Computed values

Measurements on Ge (Fd-3m) find a volume of 22.64 Å³/atom (298 K, diffraction). Calculations on diamond-cubic germanium (No. 227) with PBE+SOC yield a V/N of 24.7 Å³/atom.
With SevenNet-l3i5 (machine-learned potential), we obtain for AlGaO3 (R3c) a V/N of 9.4 Å³/atom.
With MACE-MPA-0 (machine-learned potential), we obtain for MnFe2Ni3 (No. 123) (+0.5% biaxial strain in the (001) plane) a V/N of 11.6 Å³/atom.
Calculations on ZnTiH6 (Imma) with DFT (PBE) yield a V/N of 9.2 Å³/atom.
With DFT (PBE), we obtain for AuCuSnBi (No. 156) (+1% biaxial strain in the (11-20) plane) a V/N of 23.2 Å³/atom.
When PtSb2 (Pa-3) is measured, the volume is 22.28 Å³/atom (diffraction). Calculations on pyrite-type platinum diantimonide (No. 205) with r2SCAN meta-GGA yield a V/N of 22.9 Å³/atom.
With MACE-MPA-0 (machine-learned potential), we obtain for NaGaZr2O6 (No. 123) a V/N of 14.6 Å³/atom.
Calculations on CsSnI2Br (No. 123) (+2.4% biaxial strain in the (001) plane) with MACE-MPA-0+D3(BJ) (machine-learned potential) yield a V/N of 46.4 Å³/atom.
With PET-OMat-S (machine-learned potential), we obtain for ordered Cd0.25Zn0.75S (No. 156) a V/N of 21.6 Å³/atom.
In experiments on unstrained SiO2 (C2221), the volume is 15.08 Å³/atom (diffraction). With r2SCAN meta-GGA, we obtain for orthorhombic tridymite (silica) (No. 20) (-2% biaxial strain in the (001) plane) a V/N of 14.3 Å³/atom.
Calculations on Zr4NiP (No. 124) with DFT (PBE) yield a V/N of 18.6 Å³/atom.
With DFT (PBE), we obtain for ordered Hg0.5Zn0.5F2 (No. 141) a V/N of 13.0 Å³/atom.